| compound | symmetry | system | theory | remark | result | expt. |
|---|---|---|---|---|---|---|
| PtNiGeSi(110) surface | Pmc21, #26 | 9.1 Å slab | DFT (PBEsol) | - | avg. NN distance r_NN 2.329 angstrom; z_max − z_min of the slab's atomic positions 8.099 angstrom; shortest interatomic distance d_min 2.256 angstrom | - |
| Ag4WO4(001) surface | I4/mmm, #139 | 4.8 Å slab | DFT-LDA | - | CBM depth below vacuum 4.17 eV | - |
| NbAl12 | Im-3 | neutral B interstitial, 26-atom cell | optB88-vdW | - | density of states within about 0.4 eV of the Fermi energy 0.375 states/eV per atom | - |
| FeCoNi(100) surface | I4mm, #107 | 3.7 Å slab | BLYP | - | net magnetization 1.75 μ_B/atom | - |
| L10 NiPd | - | - | revTPSS | doubtful: the cell and its end members may not have kept one structure | alloy formation energy referenced to the Fm-3m phases of nickel and palladium 38.80 meV per atom | - |
| ordered Cd0.25Hg0.25Zn0.5S | Cm, #8 | neutral point defect Hg_Cd, referenced to the elemental phases, 32 atoms per supercell, biaxial ε_∥ = +1% in (10-10) | MACE-MPA-0+D3(BJ) (machine-learned potential) | - | defect formation energy 0.97 eV | - |
| GaAl5As6 | Pmm2 | neutral As vacancy (site 1 of 4), 24-atom cell, from the pure elements | rSCAN | doubtful: it includes the strain energy of another functional's geometry | defect formation energy 4.49 eV | - |
| ordered In0.5Ga0.5Te(11-20) surface | R-3m, #166 | 4.3 Å slab | MACE-MPA-0 (machine-learned potential) | - | surface energy σ 0.12 J/m² | - |
| Bh CoPt(11-20) surface | P-6m2, #187 | 8.0 Å slab | DFT (PBE) | - | work function Φ 4.66 eV | - |
| Mo3CP2 | R32, #155 | point defect S_C, 1 out of 4 | DFT (r2SCAN) | - | substitutional energy -1.53 eV | - |
| HfTe2 | - | 2D sheet | r2SCAN+rVV10 | - | work function Φ 4.78 eV | - |
| δ′-LiAl3(111) surface | Pm-3m, #221 | 14.0 Å slab | PBE+D3 | - | work function Φ 4.13 eV | - |
| ordered Rb0.5K0.5Ba0.5Sr2.5 | Amm2, #38 | - | PET-OMat-S (machine-learned potential) | - | formation energy 0.11 eV per atom | - |
| ordered In1.5Ga0.5O3 | R3, #146 | - | HSE06@PBE | - | theoretical bandgap energy 2.62 eV | - |
| ordered W0.5Mo0.5Si2(110) surface | Cmme, #67 | 3.9 Å slab | DFT (PBEsol) | - | surface energy σ 2.79 J/m² | - |
| ordered In0.6Al0.4P0.8Sb0.2(010) surface | Cm, #8 | 4.1 Å slab | HSE06@PBE | - | theoretical minimum direct band gap 2.289 eV | - |
| GaAl2P2N | Imm2 | - | PBE0@PBE | - | theoretical minimum direct band gap 2.228 eV | - |
| Ta2O5 | Cmmm | (010) surface, 6.5 Å film | PW91 | doubtful: it includes the strain energy of another functional's geometry | surface energy σ 0.59 J/m² | - |
| Si2GeO6 | C2, #5 | - | SevenNet-0 (machine-learned potential) | - | alloy formation enthalpy from the P3121 parent compounds SiO2 and GeO2 12.71 meV per atom | - |
| wulfenite (PbMoO4) | I41/a | Nb substituting for Mo, 1 in 4 | DFT (PBEsol) | - | substitutional energy -0.21 eV | - |
| TaNbCN(11-20) surface | R-3m, #166 | 6.3 Å slab | DFT (r2SCAN) | - | work function Φ 3.75 eV | - |
| MoTaS4 | P-6m2, #187 | neutral point defect Ta_Mo, 24-atom simulation cell | PBE+D3(BJ) | - | mean radial displacement of the defect's first coordination shell (positive outward) 0.028 angstrom; largest host-atom relaxation distance 0.029 angstrom | - |
| R-Nb2O5 | C2/m | - | DFT (PBEsol) | doubtful: it includes the strain energy of another functional's geometry | formation energy -2.72 eV per atom | Nb2O5 (phase not stated): formation enthalpy -455.2 kcal/mol (298 K, combustion calorimetry) |
| beta-LiAl | - | point defect In_Li, 1 out of 16 | r2SCAN+D4 | - | density of states within about 0.4 eV of the Fermi energy 0.182 states/eV per atom | - |
| CuAl3 | P4/mmm, #123 | - | EAM (force field) | - | V/N 15.5 A^3/atom | - |
| Si2GeC(010) surface | Cm, #8 | 5.2 Å slab | optB88-vdW | doubtful: it includes the strain energy of another functional's geometry | surface energy σ 0.98 J/m² | - |
| TaGe2 | P6222, #180 | - | WC | - | density of states within about 0.4 eV of the Fermi energy 0.324 states/eV per atom | - |
| 4H-Ge(10-10) surface | - | hydrogen-terminated film, 3.5 Å thick | DFT-LDA | - | VBM depth below vacuum 4.82 eV | - |
| GeSb2Te4 | R3m, #160 | 2D sheet, 1-layer | rev-vdW-DF2 | - | avg. NN distance r_NN 2.979 angstrom; separation of the outermost nuclei along the surface normal 11.10 angstrom; a-axis lattice constant 4.241 angstrom | - |
| alpha-SnO | P4/nmm, #129 | 2D sheet, 3-layer | PBEsol+D3(BJ) | - | theoretical bandgap energy 0.41 eV | SnO (P4/nmm): optical gap 4.2 eV (nanostructure, 1 layer, electron energy-loss onset) |
| CdZnO2 | P-4m2 | neutral Cd vacancy, under -2.4% of biaxial strain in the (001) plane (on the ordered crystal's own axes), 32-atom cell, from the pure elements | DFT (PBE) | doubtful: it includes the strain energy of another functional's geometry | defect formation energy 4.11 eV | - |
| chalcopyrite CuAlTe2(110) surface | - | 6.4 Å slab | GLLB-SC | - | theoretical bandgap energy 0.69 eV | bulk CuAlTe2 (I-42d): band gap 2.06 eV |